First-principles data

Within DFT-PBE, rhombohedral perovskite LaCoO<sub>3</sub> is found to have a ΔE<sub>f</sub> of -2.21 eV per atom. Experimentally, it has a formation enthalpy of -1232 kJ/mol (powder, 298.15 K, acid solution calorimetry). cubic Sr<sub>3</sub>BiI<sub>3</sub> (#221) was studied in DFT-r2SCAN, where its mass per unit volume equals 4.65 g/cm^3 and its atomization energy per atom equals 3.34 eV per atom. tetragonal LaZnSbO (#129) was studied in DFT-r2SCAN, where its mass per unit volume equals 6.62 g/cm^3, its energy above the convex hull of competing phases equals -80 meV/atom and its atomization energy per atom equals 4.64 eV per atom. Na4NiO4 (P-1) was studied in DFT-r2SCAN, where its site magnetic moment (max.) equals 1.99 μB and its μ_0M_s equals 0.39 T. Within DFT-PBEsol, orthorhombic Ca<sub>2</sub>Fe<sub>2</sub>O<sub>5</sub> (#46) is found to have a cell volume per atom of 12.0 Å³/atom. Experimentally, Ca2Fe2O5 (Pnma) has a volume of 12.46 Å³/atom (diffraction). Within DFT-PBE, cubic Co<sub>2</sub>ZrIn (#225) is found to have a site magnetic moment (max.) of 0.67 μB, a μ_0M_s of 0.20 T, a magnitude of the spin polarisation of the Fermi-level density of states of 80 % and an energy change from FM to the most stable non-FM ordering of 1 meV per magnetic atom. Within DFT-r2SCAN, hexagonal V<sub>2</sub>PtN (#194) is found to have a total magnetic moment per atom of 0.00 Bohr magnetons per atom. Within DFT-r2SCAN, orthorhombic SrCuScS<sub>3</sub> (#63) is found to have a high-frequency dielectric constant ε<sub>∞</sub> (r2SCAN) of 6.90.